Experimentally, the (110) surface of Cu (Fm-3m) has a work function of 4.48 eV (single crystal, (110) face, photoelectric yield). A (110) slab of fcc copper (6.3 Å film) was studied in AM05, where its work function equals 4.38 eV.
HfZrNbTe₆ (hafnium zirconium niobium telluride) (Cm, no. 8) was studied in PBE, where its density of states within about 0.2 eV of the Fermi level equals 0.533 states/eV per atom.
The (110) surface of CoSbO4 (Imma) (6.3 Å film) was studied in HSE03, where its electron affinity equals 4.61 eV.
A substitutional In impurity at the Si site (site 1 of 4) in GeSi₂N₄ (Pm, no. 6) (1 in 8) was studied in PBEsol (remark: doubtful: the moment doesn't fit the electron count, so bands are partly filled on this k-mesh), where its net spin moment of the cell equals 0.758 μB and its largest spin moment on one atom equals 0.104 μB.
Within HSE06, a (001) slab of In₂WO₆ (indium tungsten oxide) (P4₂/mnm, no. 136) (4.8 Å film) is found to have a calculated smallest direct gap of 2.383 eV.
A (100) slab of VReSi₄ (vanadium rhenium silicide) (C2/m, no. 12) (15.3 Å film) was studied in PET-OMat-S (machine-learned potential), where its surface energy equals 2.23 J/m2.
Sb₂SeSI₂ (Pmn2₁, no. 31) was studied in RPBE (remark: doubtful: it includes the strain energy of another functional's geometry), where its energy of mixing from SbSI and SbSeI in the P21/m structure equals 2.722 meV/atom.
Within LDA, a substitutional As impurity at the Si site (next to 1 Ge and 3 Si) in ordered Sn₀.₂₅Ge₀.₃₇₅Si₀.₃₇₅ (P3m1, no. 156) (8.33% As) is found to have a calculated gap between filled and empty levels of 0.000 eV.
An isolated sheet of NbSSe was studied in LDA (remark: doubtful), where its work function equals 5.87 eV.
Within PBEsol, ScInAl2O6 (R3) is found to have a calculated band gap of 3.55 eV.
Within r2SCAN, a (010) slab of CoNiGeSi (Pmc2₁, no. 26) (5.9 Å film) is found to have a density of states within about 0.2 eV of the Fermi level of 0.488 states/eV per atom.
Within PBEsol, Pt (Fm-3m) is found to have a density of states within about 0.4 eV of the Fermi level of 1.492 states/eV per atom.
Within PBEsol, a (112̄0) slab of WC-type molybdenum phosphide (14.6 Å film) is found to have a work function of 4.63 eV.
Within PBE0, a neutral Cl vacancy (site 1 of 3) in Cs₆Cl₅Br (Cmmm, no. 65) (24-atom cell) is found to have a calculated widest gap near the Fermi level of 5.039 eV and a calculated gap between filled and empty levels of 0.000 eV.
A (010) slab of Cs₂AuCuO₂ (cesium gold copper oxide) (C2/m, no. 12) (8.7 Å film) was studied in PBEsol, where its surface energy equals 0.23 J/m2.
A neutral Ge vacancy (site 2 of 5) in Ge7Si (Amm2) (32-atom cell, Ge-rich) was studied in LAK (remark: doubtful: it includes the strain energy of another functional's geometry), where its defect formation energy equals 2.83 eV.
A neutral O vacancy in cadmium metaarsenate (P3̄1m, no. 162) (27-atom cell, from the pure elements) was studied in LDA (remark: doubtful: it includes the strain energy of another functional's geometry), where its defect formation energy equals 4.02 eV.
An isolated sheet of Bi₂Te₂Se (R3̄m, no. 166) (1 layer) was studied in PBE+D3(BJ), where its ionization energy equals 5.34 eV.
Within PBE, a (112̄0) slab of B₂PSb (P3m1, no. 156) (8.7 Å film) is found to have a surface energy of 0.81 J/m2.
Li₂Mg₃As₂S (P4/mmm, no. 123) was studied in r2SCAN, where its density of states within about 0.4 eV of the Fermi level equals 0.155 states/eV per atom.
Within PBEsol, L12 PdPt₃ is found to have a volume of 14.9 Å³/atom.
Within PBEsol, a (112̄0) slab of InGaBP₃ (P3m1, no. 156) (3.7 Å film) is found to have a mean distance to the nearest neighbour of 2.116 Å, a distance between the film's outermost nuclei of 2.650 Å and a shortest distance between two atoms of 1.868 Å.
ordered AlIn₀.₅Ga₁.₅AsN₂ (P1, no. 1) was studied in AM05 (remark: doubtful: it includes the strain energy of another functional's geometry), where its energy of formation equals -0.50 eV/atom.
As substituting for Se in a sheet of MoSe2 (1 in 24) was studied in PBEsol, where its lattice constant a equals 3.265 Å, its height between the outermost atoms equals 3.426 Å, its mean distance from the doped site to its 3 nearest neighbours equals 2.556 Å and its change in area per atom equals -0.212 %.
A neutral Hf-on-Ti antisite in ordered Hf₀.₅Ti₀.₅C (R3̄m, no. 166) (28-atom cell) was studied in r2SCAN, where its density of states within about 0.4 eV of the Fermi level equals 0.136 states/eV per atom.
Within PBEsol, Ta2Nb3WC6 (C2/m) is found to have a density of states within about 0.4 eV of the Fermi level of 0.364 states/eV per atom.
A (100) slab of monoclinic InGaO₃ (19.0 Å film) was studied in PBEsol, where its electron affinity equals 4.94 eV.
An isolated sheet of Be₂PI (R3m, no. 160) (3 layers) was studied in PBE+D3(BJ) (remark: doubtful), where its work function equals 5.24 eV.
A sheet of vulcanite CuTe (Pmmn) (1 layer) was studied in rev-vdW-DF2 (remark: doubtful), where its work function equals 4.67 eV.
Within r2SCAN, a (101̄0) slab of ordered Mg₀.₅Zn₀.₅Se (R3̄m, no. 166) (7.7 Å film) is found to have an ionization energy of 5.26 eV.
The (0001) surface of RbSn3 (P63/mmc) (8.1 Å film) was studied in PBEsol, where its mean distance to the nearest neighbour equals 3.122 Å, its distance between the film's outermost nuclei equals 6.325 Å and its shortest distance between two atoms equals 2.942 Å.
Experiment gives Ga2O3 (C2/m) an electron affinity of 4 eV. A (0001) slab of alpha-gallia (6.8 Å film) was studied in rSCAN, where its electron affinity equals 4.07 eV.